DFT results

When the (10-10) surface plane of hexagonal zinc telluride (ZnTe) (P6_422) (outermost layer half a plane of Zn2Te2, subsurface ZnTe, from the bulk band edges) is calculated with HSE, the conduction band minimum below the vacuum level is 3.91 eV. In the lab, ZnTe (F-43m) shows an electron affinity of 3.53 eV.
We ran r²SCAN on monoclinic BeAs2(110) (C2/c) (outermost layer 2 As, subsurface BeAs) and found that its surface relaxation Δz of the outer As atoms (relative to the slab center, outward positive) is 0.17 angstrom.
When a dilute P solute in Fe2CoGe (F-43m) is calculated with r²SCAN (remark: it replaces Ge; with a chemical potential of -0.03 eV for the replaced atom), the enthalpy of solution from the pure element is -0.50 eV.
When a fluorine dopant on an oxygen site paired with a calcium dopant on a zirconium site in monoclinic zirconium dioxide is calculated with HSE (remark: the host may rearrange around Ca_Zr–F_O(+1)), the spin magnetic moment in the +1 charge state is 0 μ_B.
When a missing tin atom paired with a missing tin atom in alpha-tin monoxide is calculated with HSE (remark: v_Sn–v_Sn(-4) may not be converged), the spin magnetic moment in the -4 charge state is 0 μ_B.
We ran r²SCAN on a neutral missing germanium atom in triclinic strontium germanate (SrGeO3) (P-1) (Wyckoff position 2i (0.0, 0.5, 0.75), Ge-rich limit) and found that its E_f (unrelaxed) is 11.74 eV and its change in total magnetic moment is 2 μ_B.
When hexagonal BaIr2In9(11-20) (P6/mmm) (outermost layer half a plane of In, subsurface 2 In and BaIr2In3) is calculated with r²SCAN, the surface relaxation Δz of the outer In atoms (relative to the slab center, outward positive) is -0.09 angstrom.
When a manganese dopant on a zirconium site in cubic ordered BaZr0.5Ti0.5O3 (Fm-3m) is calculated with r²SCAN with HSE06 band edges (remark: further charges may be stable), the zero-phonon energy for hole capture at a centre of charge -1 is 2.30 eV, the E_rel (h⁺ capture at q = -1) is 1.07 eV, the average vibrational quantum for hole capture by a center of charge -1 is 63 meV, the lower bound on the Huang–Rhys factor S for hole capture in charge state -1 is 17.0, the classical NMP hole-capture barrier (initial charge state -1) is 0.35 eV and the peak emission energy Eem for hole capture at charge -1 (if radiative) is 1.22 eV.